Within PBEsol, Pb3LaTa3O12 in R3m is found to have a cell volume per atom of 13.1 Å³/atom.
Within SevenNet-l3i5+D3(BJ) (machine-learned potential), half-Heusler NiSbY is found to have a cell volume per atom of 20.7 Å³/atom. In experiments on it, the volume is 20.96 Å³/atom (diffraction).